At the Tersoff (force field) level, wurtzite SiC (biaxial ε<sub>∥</sub> = +1.5%, (11-20) plane) shows a volume of 10.3 Å³ per atom. Measurements on unstrained SiC (P63mc) find a volume of 10.34 Å³/atom (diffraction).
According to r2SCAN+SOC, VTaC [Cm, no. 8] has a volume of 12.4 Å³ per atom.
At the hybrid DFT (HSE06) level, Ta2Si3C5 [P3m1] (-1.5% uniaxial strain along [0001]) shows a volume of 11.7 Å³ per atom.
According to DFT (r2SCAN), ZrV4W [F-43m] (at 9 GPa) has a volume of 14.5 Å³ per atom.
At the DFT (r2SCAN) level, NiCoLaP<sub>2</sub> [I-4m2, no. 119] shows a volume of 16.1 Å³ per atom.
At the DFT (PBEsol) level, InSc<sub>2</sub>N<sub>3</sub> [Immm, no. 71] (biaxial ε<sub>∥</sub> = +1.6%, (010) plane) shows a volume of 11.9 Å³ per atom.
At the DFT (r2SCAN) level, Ti<sub>2</sub>Te [P6<sub>3</sub>/mmc, no. 194] shows a volume of 20.2 Å³ per atom.
At the PET-MAD-S 1.6 (machine-learned potential) level, SnPb<sub>4</sub>Te<sub>5</sub> [R-3m, no. 166] shows a volume of 34.6 Å³ per atom.